compound & space group & case & experiment & theory & remark & maximum zone-center phonon frequency (no LO-TO splitting) [1/cm] \\
\hline
Ta5Pt & #65 & - & - & PET-OMat-S (machine-learned potential) & without LO-TO splitting & 174 \\
Ag2Ga2SSe3 & #5 & +1.6% biaxial strain in the (001) plane, other dimensions held & - & PBEsol & without LO-TO splitting & 311 \\
MgGa2S2Te2 & C2 & - & - & PET-OMAD-S+D3(BJ) (machine-learned potential) & without LO-TO splitting & 346 \\
Zr4Zn3In & #123 & - & - & PBEsol & without LO-TO splitting & 245 \\
delafossite copper(I) gallium oxide & - & +0.5% biaxial strain in the (10-10) plane & unstrained CuGaO2 (rhombohedral delafossite, R-3m): highest zone-centre phonon = 729 cm⁻¹ (Raman spectroscopy) & r2SCAN & without LO-TO splitting & 716 \\
FeNi2Te4 & #12 & - & - & CHGNet 0.3.0 (machine-learned potential) & without LO-TO splitting & 199 \\
CsKLi2ZrSe4 & P2 & - & - & PBEsol & without LO-TO splitting & 411 \\
cubic perovskite BaMoO3 & Pm-3m & - & - & HSE06 & without LO-TO splitting & 543 \\
Ti2IrNiCu2Al2 & #115 & - & - & PET-OMat-S (machine-learned potential) & without LO-TO splitting & 331 \\
TiPt2S2Se4 & #156 & -0.5% biaxial strain in the (0001) plane & - & GFN1-xTB (tight binding) & doubtful: it relaxed to a cell whose proportions differ from the given one's by over 8%; without LO-TO splitting & 273 \\
Li2TaBiO6 & R3 & +1.5% biaxial strain in the (0001) plane & - & PBEsol & without LO-TO splitting & 762 \\
YFI2 & P63/mmc & +1.5% biaxial strain in the (11-20) plane & - & r2SCAN+D3(BJ) & without LO-TO splitting & 298 \\
Cu3Au-type TiIr3 & - & +2% biaxial strain in the (111) plane, other dimensions held & - & PBEsol & without LO-TO splitting & 206 \\
Nb2Pt & #140 & - & - & HSE06 & without LO-TO splitting & 274 \\
CsNa2Bi & #59 & -1.5% uniaxial strain along [010] & - & r2SCAN & without LO-TO splitting & 184 \\
SiGe & #156 & - & Si0.5Ge0.5 (diamond-type random alloy, Fd-3m): highest zone-centre phonon = 490 cm⁻¹ (film, 300 K, Raman scattering) & PBEsol & without LO-TO splitting & 409 \\
Ga2TeS & #164 & +6.75% shear strain between [1-100] and [0001] & - & PET-OMat-S+D3(BJ) (machine-learned potential) & without LO-TO splitting & 303 \\
Ca2AsPS6 & #146 & +1% biaxial strain in the (0001) plane, other dimensions held & - & MACE-MPA-0+D3(BJ) (machine-learned potential) & without LO-TO splitting & 512 \\
Be2Cd2S3Se & #156 & - & - & r2SCAN & without LO-TO splitting & 616 \\
Sb2S2Se & #166 & at 3 GPa & - & rev-vdW-DF2 & without LO-TO splitting & 283 \\
SrBi2ZrO6 & #146 & - & - & r2SCAN+D3(BJ)-ATM & without LO-TO splitting & 622 \\
Ga2AlP3 & #156 & - & - & PBEsol & without LO-TO splitting & 459 \\
Mg3O2Se & #71 & - & - & PBEsol & without LO-TO splitting & 428 \\
Pt5GaP & P4/mmm & - & - & r2SCAN & without LO-TO splitting & 352 \\
Cu3Sn & I4/mmm & - & - & MACE-MPA-0 (machine-learned potential) & without LO-TO splitting & 196 \\
stannic sulfide (SnS2) & #4 & - & SnS2 (P-3m1): highest zone-centre phonon = 339 cm⁻¹ (single crystal, room-temperature far-infrared reflectivity) & PBEsol & without LO-TO splitting & 380 \\
CdHg5Te6 & #156 & +0.8% uniaxial strain along [0001] & - & r2SCAN & without LO-TO splitting & 145 \\
Ba2Hg & #139 & - & - & MACE-MPA-0 (machine-learned potential) & without LO-TO splitting & 86 \\
CaLiSn & #139 & on the lattice of CaLiBi & - & WC & without LO-TO splitting & 325 \\
La3FeSb & #99 & - & - & HISS & without LO-TO splitting & 268 \\
NbWCr2 & #225 & on the lattice of VWCr2 & - & LDA & without LO-TO splitting & 326 \\
CaSc2TiO6 & #146 & - & - & MACE-MPA-0 (machine-learned potential) & without LO-TO splitting & 635 \\